Q: What does DFT-PBEsol give for Ba3Zr2Te7 in I4/mmm?
A: The enthalpy of formation is -1.20 eV/atom.

Q: What does DFT-PBE give for NbRuO4 in Cmmm ((001)-plane biaxial strain: +2.4%, cell clamped out of plane)?
A: The density of electronic states g(E) within roughly 0.2 eV on either side of the Fermi level is 0.524 states/eV per atom, the DOS spin polarization near EF is -45.64 %, the maximum spin magnetic moment on a single atom is 0.885 μB, the strain energy is 17.69 meV per atom and the average in-plane normal stress (+ tensile, − compressive) is 10.19 GPa.

Task: estimate the PET-MAD-S 1.6 (machine-learned potential) result for AuCuSnSb in P3m1.
Answer: bulk modulus B0 84 GPa

Q: What does DFT-PBE give for PtZrS2Se2 in Pm (remark: doubtful)?
A: The CBM effective mass is 0.51 m_0.

Q: What does HSEsol give for a two-dimensional structure of SnGeSe2 (in-plane εxx = εyy = +2.4%)?
A: The electron affinity is 3.86 eV.

Task: estimate the PET-OMat-S+D3(BJ) (machine-learned potential) result for Zr3SiO8 in P-43m (uniaxial strain ∥ [110]: +1.2%).
Answer: average volume per atom 10.7 Å³ per atom

Task: estimate the DFT-PBE result for Co9SmGe4 in I4/mcm.
Answer: average volume per atom 13.1 Å³ per atom

Q: What does DFT-HSE06 give for AgInO in F-43m?
A: The calculated E_gap is 0.00 eV.

Task: estimate the MACE-MPA-0+D3(BJ) (machine-learned potential) result for NaBaZrBiO6 in P42/mmc.
Answer: highest zone-center phonon frequency of the computed cell 769.7 cm^-1 and energy difference ΔE with respect to the F-43m ordered configuration 0.254 meV per atom

Task: estimate the RPBE result for CuBa2HgO4 in P4/mmm (remark: doubtful: it includes the strain energy of another functional's geometry).
Answer: enthalpy of formation -1.60 eV/atom

Q: What does PET-OMAD-S+D3(BJ) (machine-learned potential) give for TaAs2 in C2/m (biaxially strained by +0.8% in the (010) plane) (remark: without LO-TO splitting)?
A: The top zone-centre optical mode is 276 cm^-1.
Experimentally, unstrained TaAs2 (monoclinic, C2/m) has a highest zone-centre phonon of 286.3 cm⁻¹ (single crystal, 10 K, polarized Raman scattering).

Q: What does PET-OMat-S+D3(BJ) (machine-learned potential) give for Ga2In2SSe3 in P3m1 (biaxially strained by +3% in the (0001) plane)?
A: The lowest optical-branch frequency at the BZ center (negative for an imaginary mode) is 19.58 cm^-1.